Calculations on Zr2PtS6 [P-31m] with r2SCAN+D3(BJ) yield a calculated E_g (direct) of 1.559 eV.
With revPBE0, we obtain for In2Al4P3As3 [P3m1] a calculated E_g (direct) of 2.447 eV.
Calculations on Rb2O [Pnma] (on the lattice of K2O) with optB88-vdW yield a calculated E_g (direct) of 2.959 eV.
Calculations on C9H6CrO3 [P21/m] (at 1 GPa) with r2SCAN+D3(BJ) yield a calculated E_g (direct) of 3.383 eV.
With N12, we obtain for ordered Ga0.4Al0.6P [Cm] (-1.5% uniaxial strain along [100]) a calculated E_g (direct) of 2.348 eV.
With HSE, we obtain for ordered PbSe0.5Te0.5 [Cm] a calculated E_g (direct) of 1.271 eV, a m_h* (harmonic average over directions) of 0.187 m_e and a median optical transition energy of 2.930 eV. In the lab, PbSe0.5Te0.5 (alloy, Fm-3m) shows a band gap of 0.3 eV (300 K, optical gap).
Calculations on SnPtS4 [P3m1] (-3% biaxial strain in the (0001) plane, other dimensions held) with B3LYP yield a calculated E_g (direct) of 2.731 eV.
With HSE, we obtain for Pb2Sn2Se3Te [Amm2] a calculated E_g (direct) of 0.937 eV.
Calculations on C5H5NTe3 [P-1] with HSE06+D3(BJ) yield a calculated E_g (direct) of 0.931 eV and a m_h* (harmonic average over directions) of 1.069 m_e.
With MS2, we obtain for ordered Mg0.5Zn0.5S [Pmc21] (-2.4% uniaxial strain along [010]) a calculated E_g (direct) of 3.078 eV.
Calculations on BaSb2O6 [C2/c] with r2SCAN0 yield a calculated E_g (direct) of 5.231 eV.
With r²SCAN, we obtain for Cs2UO2Cl4 [C2/m] (+4.5% biaxial strain in the (010) plane) a calculated E_g (direct) of 2.653 eV.
Calculations on Cd5ZnSSe5 [P3m1] (-3% biaxial strain in the (0001) plane) with GW (G0W0 from r2SCAN) yield a calculated E_g (direct) of 1.459 eV.
Calculations on ordered FrNa0.5Li0.5Se [P-4m2] (+1.5% uniaxial strain along [100]) with sX-LDA yield a calculated E_g (direct) of 2.246 eV and a median optical transition energy of 5.735 eV.
Calculations on PbSnS2 [Amm2] with DFT-LDA yield a calculated E_g (direct) of 0.725 eV.
Calculations on SiCl4 [I-43m] with DD-r2SCANH yield a calculated E_g (direct) of 10.64 eV.
Calculations on wurtzite InN [P63mc] (+1.5% shear strain between [11-20] and [1-100]) with PBE0 yield a calculated E_g (direct) of 1.341 eV, an E(ε) − E(0) of 0.687 meV/atom and a shear stress of 0.931 GPa. Experimentally, unstrained InN (P63mc) has a band gap of 0.7 eV (photoluminescence).
Calculations on ordered K0.75Na0.25NbO3 [Im-3m] (-3.6% biaxial strain in the (111) plane) with MVS yield a calculated E_g (direct) of 2.106 eV.
Calculations on C5H5I3Zr [P21/m] (at 1.5 GPa) with M06-2X yield a calculated E_g (direct) of 5.804 eV.
Calculations on SbGaO3 [R3m] (on the lattice of SbAlO3) with MS2 yield a calculated E_g (direct) of 3.324 eV.
Calculations on AlB2N2P [P3m1] (at 4 GPa) with HSE yield a calculated E_g (direct) of 1.938 eV.
With rev-vdW-DF2, we obtain for ZrPtS3Se [Cm] (on the lattice of ZrSnS3Se) a calculated E_g (direct) of 0.510 eV.
With r²SCAN, we obtain for Cs3RhClF5 [Cm] (on the lattice of Rb3RhClF5) a calculated E_g (direct) of 2.491 eV.
With HSE06+D3(BJ), we obtain for C8H8OS2 [P-1] (remark: doubtful: the cell isn't fully relaxed) a calculated E_g (direct) of 2.843 eV and a m_h* (harmonic average over directions) of 4.679 m_e.